Computed values

InSiS3 (P-31m) by HSE06 => mean atomic volume 25 Å³/atom
Hg7Cd8ReTe8S8 (P1) by r2SCAN+rVV10 => net magnetic moment μ 0.1 μB/atom
Sc2Zr3N4 (P-3m1), (10-12) surface by PBEsol => electron work function 3.0 eV
Na4HfSe4 (P42/nmc) by r2SCAN+rVV10 => formation energy per atom -1.4 eV per atom
Zn2SnO4 (P4122), neutral Zn vacancy by r2SCAN => vacancy-induced change in total magnetic moment 1.96 Bohr magnetons
GaZr3S3 (P21/m), (001) surface by r2SCAN => electron work function 4.4 eV
Mg4CdTe5 (P3m1), (11-20) surface by band alignment in G0W0 (on r2SCAN's bands) => G0W0 ionization potential 6.70 eV, depth of the G0W0 quasiparticle conduction band edge below the vacuum level 3.71 eV
NdNiIn4 (Cmcm), (112) surface by r2SCAN (remark: on (112), with the saddle 0.27 eV below the gas) => r²SCAN barrier height Eb for dissociative chemisorption of gaseous H2O 0.00 eV
Y4N2Se2S (C2/m), point defect V_N⁰, N-rich regime by r2SCAN => E_f 3.6 eV
Ni8Sn7V(BO3)16 (R-3) by r2SCAN+U (remark: the magnetic order is undecided) => net magnetic moment μ 0.0 μB/atom
Sr16Mn7RuMo8O48 (P-1) by r2SCAN+U => formation energy per atom -2.6 eV per atom
manganese tetraboride (MnB4) (Pnnm), double counting: fixed, kelvin: 600 by r2SCAN+DMFT at 600 K with a fixed double counting => proportion of states on the magnetic ions at the poorer edge of the DMFT band gap, defined as 0 if the gap is absent or set by a broad band 0.00 %
Zr2TaC2 (C2/c) by PBEsol => shear modulus μ 130 GPa, Young's modulus E 318 GPa
AgBiP2Se6 (R-3) by an optimally tuned hybrid with spin-orbit coupling => calculated E_gap 1.8 eV; vs experiment: band gap = 1.4 eV (powder, 295 K, diffuse reflectance)
Tb2RuGe2 (C2/m) by r2SCAN => shear modulus μ 55 GPa, Young's modulus E 141 GPa
K3BN2 (P21/c), (001) surface by r2SCAN => surface energy 0.4 J m-2